cubic magnesium germanide | HSE06@PBE | calculated smallest valence-to-conduction band gap at the same k-point 1.704 eV; vs expt.: smallest direct gap 1.6 eV (fluorite, Γ15 to Γ1 transition, from optical spectra)
CsSnCl2Br [P4/mmm], +3% biaxial strain in the (001) plane | GW (G₀W₀@PBE) | calculated smallest valence-to-conduction band gap at the same k-point 1.745 eV; vs expt.: unstrained CsSnCl2Br (alloy, Pm-3m): band gap 2.42 eV (diffuse reflectance)
Sc3InGa2N6 [P3m1], -3.6% biaxial strain in the (0001) plane, other dimensions held | r²SCANh | calculated smallest valence-to-conduction band gap at the same k-point 2.450 eV
Na2Pb2Cl3I3 [P-4m2], pressurized to 1 GPa | PBE0@PBE | calculated smallest valence-to-conduction band gap at the same k-point 3.542 eV
titanium orthosilicate (TiSiO4) [Cc], lattice parameters set to GeSiO4 values | DFT-PBE | calculated smallest valence-to-conduction band gap at the same k-point 3.986 eV
ordered Ga0.5Al0.5N [Cm] | PBE0@PBE | calculated smallest valence-to-conduction band gap at the same k-point 4.979 eV
indium fluoride (InF3) [R-3c] | GW (G₀W₀@PBE) | calculated smallest valence-to-conduction band gap at the same k-point 7.191 eV; vs expt.: band gap 8.2 eV
ordered Mg0.25Zn0.75O [P3m1], ε_biax = +3% in the (0001) plane, all other strains zero | DFT-r2SCAN | calculated smallest valence-to-conduction band gap at the same k-point 1.462 eV; vs expt.: Mg0.25Zn0.75O (alloy, wurtzite, P63mc): band gap 3.8 eV (film, 300 K, optical absorption)
beta-NaS [P63/mmc], +1% uniaxial strain along [0001], other dimensions held | GW (G₀W₀@PBE) | calculated smallest valence-to-conduction band gap at the same k-point 2.831 eV
SnF2 [Fm-3m] | DFT (LDA) | calculated smallest valence-to-conduction band gap at the same k-point 3.364 eV
ordered BiTe0.5Se0.5 [P3m1] | PBE0@PBE (remark: doubtful: the step to a band edge, which was taken from another method's bands, may not hold here) | calculated smallest valence-to-conduction band gap at the same k-point 0.894 eV
SrBaZr2O6 [P4/mmm], shear strain of +2.25% between the [001] and [100] directions | DFT-PBEsol | calculated smallest valence-to-conduction band gap at the same k-point 3.339 eV
YOI [P4/nmm], on the lattice of LaOI | DFT-r2SCAN | calculated smallest valence-to-conduction band gap at the same k-point 3.810 eV
KYSn2O6 [Amm2], initial space group Cm | HSE06@PBE | calculated smallest valence-to-conduction band gap at the same k-point 3.983 eV
gold(I) bromide (AuBr), atomically thin sheet, uniaxially strained in-plane by +3%, normal to a shortest lattice vector | WC | calculated smallest valence-to-conduction band gap at the same k-point 1.955 eV
AlB3P4 [P-43m], +1.5% uniaxial strain along [111], other dimensions held | B3PW91 | calculated smallest valence-to-conduction band gap at the same k-point 2.202 eV